First-principles data

- HfTiO4 (Pmc21), (110) surface, 10.7 Å film: LDA+U CBM depth below vacuum 4.10 eV
- SSeSn (P3m1, #156), N on the S site (NS) (site 1 of 2), 1 of 8 replaced: hybrid DFT (HSE06) (remark: doubtful) calculated largest eigenvalue gap in the neighborhood of the Fermi level 0.666 eV [lab value: SSeSn (alloy, P-3m1): band gap = 1.59 eV (nanostructure, diffuse reflectance)]
- GeC3Si16 (P1): DFT (PBE) density of states within about 0.4 eV of the Fermi energy 0.063 states/eV per atom, ΔH_mix relative to GeSi4 (Cm) and CSi4 (Cm) 37.68 meV/atom
- BLaN2 (P-1, #2), neutral missing B atom (VB) (site 1 of 3), cell size N_atoms = 24: DFT (PBE) net spin magnetic moment per cell 1 μB, maximum local spin moment 0.323 μB
- LiMg2Pt(110) (Fm-3m, #225), 11.3 Å slab: DFT (PBEsol) density of states within about 0.2 eV of the Fermi energy 0.399 states/eV per atom
- spinel CdIn2O4: MACE-MPA-0 (machine-learned potential) V/N 14.5 A^3/atom [lab value: volume = 13.75 Å³/atom (diffraction)]
- FeNiP4(110) (P2/m, #10), 7.5 Å slab: DFT (LDA) (remark: doubtful: it includes the strain energy of another functional's geometry) surface energy σ 1.25 J/m2
- α-SnO (P4/nmm), sheet, 1 layer: rev-vdW-DF2 cleavage energy Ecl 0.41 J/m2
- CGePbSi (R3m, #160), neutral missing C atom (VC), pure-element reservoirs, 28-atom supercell: DFT (r2SCAN) (remark: doubtful: it includes the strain energy of another functional's geometry) defect formation enthalpy ΔHf -0.79 eV
- Al3BN4 (Cmc21, #36), Si on the B site (SiB), 1 of 8 replaced: DFT (PBEsol) (remark: doubtful: it includes the strain energy of another functional's geometry) substitution energy E_sub 0.78 eV
- AlGaS3(001) (C2/m, #12), 20.3 Å slab: DFT (r2SCAN) average nearest-neighbor distance 2.270 Å, distance between the top and bottom atomic planes of the slab 19.23 Å
- MgCd2SeTe2 (P3m1), (11-20) surface, 6.8 Å film: DFT (PBE) average nearest-neighbor distance 2.698 Å, distance between the top and bottom atomic planes of the slab 5.122 Å, shortest nearest-neighbor distance 2.543 Å
- Co3Fe2(001) (I4/mmm, #139), 21.2 Å slab: DFT (PBE) average nearest-neighbor distance 2.420 Å, distance between the top and bottom atomic planes of the slab 19.65 Å, shortest nearest-neighbor distance 2.370 Å
- Al2CTe (R3m), neutral C vacancy, 28-atom cell, from the pure elements: MS2 (remark: doubtful: it includes the strain energy of another functional's geometry) defect formation enthalpy ΔHf 0.89 eV
- ordered PtGe0.5Si0.5, slab cut parallel to the (010) plane, film thickness ~12 Å, plane indexed on the ordered lattice, Sn replacing the outermost Ge atoms: DFT (PBEsol) density of states within about 0.2 eV of the Fermi energy 0.434 states/eV per atom
- InGaSbAs (R3m), (11-20) surface, 4.3 Å film: DFT (PBE) (remark: doubtful: it includes the strain energy of another functional's geometry) surface energy σ 0.38 J/m2
- In4As3Sb (I-42m): DFT (PBE) (remark: doubtful: it includes the strain energy of another functional's geometry) heat of formation -0.20 eV/atom
- rhombohedral GeTe(11-20), 12.7 Å slab: DFT (PBEsol) IP 4.73 eV
- WTiO4 (Imm2), (100) surface, 4.0 Å film: DFT (r2SCAN) CBM depth below vacuum 3.90 eV
- Cu4LiY (F-43m, #216), neutral missing Cu atom (VCu), cell size N_atoms = 24: DFT (LDA) density of states within about 0.4 eV of the Fermi energy 0.514 states/eV per atom
- fluorite-type CoSi2(111), 12.2 Å slab: DFT (LDA) density of states within about 0.2 eV of the Fermi energy 0.513 states/eV per atom
- ordered InGa0.5Al0.5O3 (Cm, #8): mBJ calculated largest eigenvalue gap in the neighborhood of the Fermi level 3.728 eV, calculated E_LUMO − E_HOMO 3.728 eV
- B-phase O2V(001), 12.3 Å slab: r2SCAN+D3(BJ)-ATM density of states within about 0.2 eV of the Fermi energy 0.333 states/eV per atom, spin polarization near the Fermi level 100 %, maximum local spin moment 1.044 μB
- In2NP (P3m1, #156), neutral missing N atom (VN), pure-element reservoirs, 36-atom supercell: DFT (PBEsol) defect formation enthalpy ΔHf 0.55 eV